First-principles data

revTPSS run on alpha-Fe finished: cell volume per atom = 11 Å³ per atom; vs experimental value: volume = 11.76 Å³/atom (298 K, diffraction)
SevenNet-l3i5 (machine-learned potential) run on CsLaO7P2 (space group P4/mmm, tetragonal) finished: cell volume per atom = 13 Å³ per atom
PBE run on Mo4Nb2N3 (space group C2/m) finished: cell volume per atom = 13 Å³ per atom
revPBE run on ScGaO3 (space group R3c), at 10 GPa finished: cell volume per atom = 11 Å³ per atom
PET-OMAD-S (machine-learned potential) run on PdAuPb8 (space group C222) finished: cell volume per atom = 28 Å³ per atom
PET-MAD-S 1.6 (machine-learned potential) run on C5GeSi5Sn (space group Cm, monoclinic) finished: cell volume per atom = 13 Å³ per atom
PET-MAD-S 1.6 (machine-learned potential) run on NbP (space group P63/mmc), started as wurtzite finished: cell volume per atom = 20 Å³ per atom
PBE+D3(BJ) run on WSeTe (space group Pm) finished: cell volume per atom = 23 Å³ per atom
LDA run on PbSeSnTe (space group P4/mmm, tetragonal), +1.5% uniaxial strain parallel to [001] finished: cell volume per atom = 29 Å³ per atom
PBE+D3 run on ordered In0.75Ga0.25P (space group P-43m, cubic) finished: cell volume per atom = 25 Å³ per atom
PW91 run on ordered ZnSe0.5Te0.5 (space group P3m1, trigonal) finished: cell volume per atom = 26 Å³ per atom
PET-OMat-S (machine-learned potential) run on N3Ti2Zr (space group P-3m1, trigonal), P-3m1 ordered phase, 33% dissimilar pairs finished: cell volume per atom = 10 Å³ per atom